Calculated properties

[HSE06] O3ScTi [R-3]: calculated energy band gap = 2.34 eV
[r²SCAN] S2SbV [C2/c]: (ρλ)_max (worst transport axis) = 105 ×10⁻¹⁶ Ω m²
[r²SCAN] HfMnAu4 [P4/mmm]: Hf 5d partial density of states at the Fermi level per eV per Hf atom = 0.80, Mn 3d partial density of states at the Fermi level per eV per Mn atom = 0.16, Au 5d partial density of states at the Fermi level per eV per Au atom = 0.057
[r²SCAN] AuMn5Pd6 [Immm]: largest sphere-integrated spin magnetisation = 4.18 Bohr magnetons
[r²SCAN] MoNbTiV [F-43m]: enthalpy of formation = -0.07 eV atom⁻¹
[r2SCAN+rVV10] Hf2NpSe6 [C2/m]: n(Np 6d) per atom summed over filled states = 2.3, n(Np 5f) per atom summed over filled states = 4.0, centroid of the occupied Np 5f PDOS (E_VBM = 0) = -0.69 eV, n(Hf 5d) per atom summed over filled states = 2.6, n(Se 4p) per atom summed over filled states = 4.4, centroid of the occupied Se 4p PDOS (E_VBM = 0) = -2.10 eV
[r²SCAN] Na2Lu2B2TeO10 [P21/c]: effective electron mass at 4° to the ab-plane normal = 0.57 mₑ, conduction-band effective mass along b = 0.66 mₑ, effective mass of electrons at an angle of 4° to the crystallographic a axis = 0.91 mₑ
[r2SCAN+rVV10 shifted to the HSE06 gap] AgB2Br8Cs [P-3]: static refractive index n(0) = 1.89, electronic contribution to the dielectric constant = 3.57, 589 nm refractive index = 1.93, optical birefringence (λ → ∞) = 0.009, optical birefringence at 589 nm = 0.010, Abbe number = 34
[r2SCAN+rVV10] Ba3TeSe2 [P-3m1]: ratio of bulk to shear moduli (K/G) = 1.73, longitudinal wave speed c_L = 3.63 km/s, transverse sound velocity = 2.08 km/s, Debye-averaged speed of sound = 2.31 km/s, Θ_D = 204 K, minimum lattice thermal conductivity = 0.38 W m-1 K-1
[r²SCAN] CoFe [P4mm]: average volume per atom = 11.4 Å3/atom [measured: CoFe (Pm-3m): volume 11.66 Å³/atom (diffraction)]
[r²SCAN] Na3Pu3SnS8 [R-3m]: mean Bader atomic volume of sodium = 9.5 Å³, mean Bader atomic volume of plutonium = 20.6 Å³, mean Bader atomic volume of tin = 15.3 Å³, mean Bader atomic volume of sulfur = 32.8 Å³
[r2SCAN+U] FeO6RaTe [P312]: m_e* = 1.80 mₑ